First-principles data

Bi3AlO6 (space group R3)
functional: PBE
remark: doubtful
hole effective mass (harmonic mean over directions): 1.785 m0

CdS (space group P-6m2)
functional: optB88-vdW
remark: doubtful
DOS within ~0.4 eV of EF: 0.199 states/eV per atom

rutile (titanium dioxide), +0.75% isotropic strain within the (001) plane
functional: LDA
mean atomic volume: 10 Å3/atom
lab value: unstrained TiO2 (P42/mnm): volume = 10.41 Å³/atom (diffraction)

Mn2NCl (space group P-4m2)
functional: PBE
DOS within ~0.2 eV of EF: 0.654 states/eV per atom
average electron speed at the Fermi level: 2.309 10⁵ m/s
spin polarization P close to the Fermi level: -54.01 %
highest spin magnetic moment among all atomic sites: 2.116 μB

theta-Al2O3 (space group C2/m)
functional: PBE
mean radius of the first coordination shell around the aluminum site: 1.880 angstrom

InAlO3 (space group R-3c)
functional: PBE
hole effective mass (harmonic mean over directions): 1.829 m0
GH: 70.84 GPa
polycrystalline Young's modulus (Hill): 187.9 GPa
elastic stiffness constant C11: 309.2 GPa
elastic stiffness constant C12: 209.7 GPa

YGaAlN3 (space group Cm)
functional: HSE06
calculated bandgap: 3.6 eV

Sn5Ge (space group Cm)
functional: PBEsol
lattice parameter along the a axis: 23.47 angstrom
b: 4.537 angstrom
unit-cell edge length c: 7.847 angstrom
crystal density: 5.618 g/cc
average nearest-neighbor distance ⟨dNN⟩: 2.728 angstrom
conventional unit-cell parameter β: 109.5 degrees

B2 ScAl (space group Pm-3m), -1% biaxial strain in the (001) plane
functional: optB88-vdW
mean atomic volume: 19 Å3/atom

Fe3AuC2 (space group P6/mmm)
functional: PBE
lattice parameter along the a axis: 5.214 angstrom
unit-cell edge length c: 2.623 angstrom

2H-silicon carbide, -1.2% axial strain in the [1-100] direction
functional: PBEsol+D3
E_strained − E_unstrained: 2.235 meV atom⁻¹
axial stress under uniaxial loading (tensile positive): -5.778 GPa

ordered GaP0.25As0.5Sb0.25 (space group Pm), -3.6% isotropic strain within the (001) plane
functional: PET-MAD-S 1.6 (machine-learned potential)
mean atomic volume: 22 Å3/atom

Cs3La3Si2Br4 (space group Cc), constrained to the Cs3La3Si2I4 lattice
functional: LDA
calculated bandgap: 0.4 eV

Ag (space group Fm-3m)
functional: RPBE
DOS within ~0.2 eV of EF: 0.271 states/eV per atom
average electron speed at the Fermi level: 14.12 10⁵ m/s

K4SnO4 (space group P-1)
functional: PBEsol
remark: doubtful
hole effective mass (harmonic mean over directions): 4.180 m0

Cd6S3Se2Te (space group Cm), -1% uniaxial strain along [100]
functional: LDA
maximum first-shell Cd–neighbour separation r_max: 2.749 angstrom
strain averaged over the two transverse directions: 0.371 %

Fe5Co3 (space group Cmmm)
functional: PBE
total magnetic moment per atom: 2.3 μ_B/atom

Y2MnNiO6 (space group P-6m2)
functional: PBEsol
remark: doubtful
DOS within ~0.2 eV of EF: 0.245 states/eV per atom
spin polarization P close to the Fermi level: 26.94 %

ScAl2N3 (space group Cm), +1.2% uniaxial strain along [100]
functional: PBE
calculated bandgap: 3.5 eV

ordered Ga0.75Al0.25As (space group Pmm2), +2% (100) biaxial strain, out-of-plane dimension fixed
functional: GFN1-xTB (tight binding)
remark: without LO-TO splitting
top zone-centre optical mode: 306 cm^-1

niobium phosphide (NbP) (space group P-6m2)
functional: MACE-MPA-0 (machine-learned potential)
remark: without LO-TO splitting
top zone-centre optical mode: 260 cm^-1
lab value: NbP (non-centrosymmetric body-centred tetragonal (NbAs type), I41md): highest zone-centre phonon = 389.2 cm⁻¹ (single crystal, 300 K, polarized micro-Raman)

YLuSi2O7 (space group C2), +0.8% uniaxial strain along [001]
functional: r2SCAN
maximum first-shell Y–neighbour separation r_max: 2.344 angstrom
strain averaged over the two transverse directions: -0.271 %

NaMn2InTe4 (space group I-42m), +4.5% strain along the [110] axis, no transverse cell relaxation
functional: SevenNet-l3i5+D3(BJ) (machine-learned potential)
E_strained − E_unstrained: 10.28 meV atom⁻¹
axial stress under uniaxial loading (tensile positive): 2.156 GPa

ordered Hf0.8Zr0.2Se2, sheet
functional: PBEsol
E_vac − E_VBM: 5.5 eV

BaSrHfGeO6 (space group F-43m)
functional: MACE-MPA-0 (machine-learned potential)
frequency of the lowest Γ-point optical mode (negative values denote imaginary frequencies): 70.70 cm^-1

ordered GaTe0.25Se0.75 (space group P3m1), +1% isotropic strain within the (0001) plane
functional: PET-OMat-S+D3(BJ) (machine-learned potential)
E_strained − E_unstrained: 1.600 meV atom⁻¹
half-trace of the in-plane stress tensor (compression negative): 0.975 GPa

LaScAl2O6 (space group R32)
functional: r²SCAN+D3(BJ)-ATM
formation enthalpy: -3.5 eV atom⁻¹

ordered ScIn0.5Ga0.5S3 (space group R3)
functional: SevenNet-l3i5 (machine-learned potential)
elastic stiffness constant C44: 18.98 GPa
polycrystalline Poisson's ratio ν (Hill average): 0.354
polycrystalline longitudinal sound velocity: 5.279 km s⁻¹
polycrystalline shear wave velocity: 2.512 km s⁻¹
elastic Debye temperature θD: 304.1 K

ordered W0.25Mo0.75Te2 (space group Imm2), -0.8% isotropic strain within the (010) plane
functional: rVV10
mean atomic volume: 26 Å3/atom

ReO3-type tungsten trioxide, +2% isotropic strain within the (001) plane
functional: rSCAN
calculated Eg (direct): 1.469 eV
lab value: unstrained WO3 (P21/c): smallest direct gap = 3.5 eV (direct optical gap, photoelectrochemical)

FePt2Co (space group Pmmm)
functional: PBEsol
DOS within ~0.2 eV of EF: 1.023 states/eV per atom
average electron speed at the Fermi level: 3.051 10⁵ m/s
spin polarization P close to the Fermi level: -59.59 %
highest spin magnetic moment among all atomic sites: 2.908 μB

SrPbZrTiO6 (space group P4mm), -1.5% axial strain in the [001] direction
functional: HSE06
calculated bandgap: 3.3 eV